First-principles data

1. cubic strontium titanate, (11-20) surface plane: r2SCAN+rVV10 (remark: about 0.3 eV more on a face of like energy) semilocal electron affinity χ = E_vac − EC 4.16 eV, depth of the valence band maximum below the vacuum level in semilocal DFT 6.46 eV [experiment: SrTiO3 (cubic perovskite, Pm-3m): ionisation energy = 7.5 eV ((001) face, photoelectron spectroscopy); SrTiO3 (perovskite, Pm-3m): electron affinity = 4.1 eV (single crystal)]